{"compound": "CsScSTe", "space_group": "R3m", "method": "PBEsol", "ΔHf [eV atom⁻¹]": -1.48}
{"compound": "SrLaKSSe2", "space_group": "Cmcm", "method": "HSE06", "theoretical energy band gap [eV]": 2.96}
{"compound": "Hg4SeTe3", "space_group": "P3m1", "method": "WC", "atomic volume [A^3/atom]": 33.5}
{"compound": "LiPbF3", "space_group": "R3m", "method": "PBEsol", "static dielectric constant": 47.7}
{"compound": "In4Al2NSb5", "space_group": "Pm", "method": "r2SCAN+SOC", "remark": "doubtful: it includes the strain energy of another functional's geometry", "ΔHf [eV atom⁻¹]": -0.09}
{"compound": "ZrNb2Pd3Zn6", "space_group": "Imm2", "method": "r2SCAN", "lowest ω_opt(Γ) (< 0 if imaginary) [1/cm]": 40.12}
{"compound": "Sb3Ga2N4As", "space_group": "R3m", "system": "with the lattice vectors of In3Ga2N4As", "method": "HSE12s", "remark": "doubtful", "average DOS within approximately ±0.2 eV of the Fermi level [states/eV per atom]": 0.169}
{"compound": "Ta2CuAl", "space_group": "I4/mmm", "method": "PBEsol", "lowest ω_opt(Γ) (< 0 if imaginary) [1/cm]": 113.4}
{"compound": "PbNb2O6", "space_group": "C2/m", "method": "PBEsol", "CBM effective mass [m_0]": 0.94}
{"compound": "AlPS2TeSe", "space_group": "P1", "system": "2/2 SL", "method": "r2SCAN", "theoretical density [g/cm3]": 3.373, "mean distance to the closest neighbouring atom [Å]": 2.194, "lattice parameter a [Å]": 5.907, "b [Å]": 5.951, "c-axis lattice parameter [Å]": 9.223, "average distance between Se and its 2 nearest neighbours [Å]": 2.326}
{"compound": "ZrMoS3Te", "space_group": "P3m1", "system": "at p = 4 GPa", "method": "rVV10", "net magnetization [μB/atom]": 0.11}
{"compound": "Al2AsBi", "space_group": "R3m", "system": "on the lattice of Al2AsSb", "method": "HSE06", "theoretical direct band gap [eV]": 0.607}
{"compound": "I4BrCl", "space_group": "P1", "method": "r2SCAN+D3(BJ)", "atomic volume [A^3/atom]": 40.9}
{"compound": "La3AlO", "space_group": "Pm-3m", "method": "r2SCAN", "K0 [GPa]": 71}
{"compound": "MoO2", "space_group": "P4_2/mnm", "system": "with the lattice vectors of VO2", "method": "PET-OMat-S (machine-learned potential)", "remark": "doubtful: it relaxed to a cell whose proportions differ from the given one's by over 8%", "lowest ω_opt(Γ) (< 0 if imaginary) [1/cm]": -83.33}
{"compound": "MgCd2S3", "space_group": "Immm", "system": "sheared by +4.5% between the [010] and [001] axes", "method": "r2SCAN", "lowest ω_opt(Γ) (< 0 if imaginary) [1/cm]": 82.34, "mean κ_lat (T = 300 K) [W/m-K]": 2.681, "directionally averaged lattice thermal conductivity at room temperature without isotope scattering [W/m-K]": 2.692}
{"compound": "Sr2As2O2Te3", "space_group": "C2/m", "method": "HSE06", "elastic Debye temperature θD [K]": 198.8}
{"compound": "HfSiC2", "space_group": "Pmc2_1", "method": "r2SCAN", "atomic volume [A^3/atom]": 12.7}
{"compound": "AgCd2GaSe4", "space_group": "I-42m", "method": "revM11", "theoretical energy band gap [eV]": 5.62, "measured": "AgCd2GaSe4 (Pmn21): band gap = 1.7 eV (293 K, optical absorption edge)"}
{"compound": "Mg3Sc2O6", "space_group": "R3m", "method": "MACE-MPA-0+D3(BJ) (machine-learned potential)", "ΔHf [eV atom⁻¹]": -3.19}
{"compound": "Ti2VSi3", "space_group": "Amm2", "system": "at p = 12 GPa", "method": "optB86b-vdW", "average DOS within approximately ±0.2 eV of the Fermi level [states/eV per atom]": 0.607}
{"compound": "Hf2GaAl3", "space_group": "R-3m", "method": "PBEsol", "average DOS within approximately ±0.2 eV of the Fermi level [states/eV per atom]": 0.347, "Voigt–Reuss–Hill shear modulus [GPa]": 95.65, "E_VRH [GPa]": 228.8, "c11 [GPa]": 251.1, "c12 [GPa]": 61.05, "c13 [GPa]": 63.34}
{"compound": "La2AlGa", "space_group": "Amm2", "method": "PBEsol", "atomic volume [A^3/atom]": 27.2}
{"compound": "CaZn2WO6", "space_group": "R3", "method": "MACE-MPA-0+D3(BJ) (machine-learned potential)", "K0 [GPa]": 135}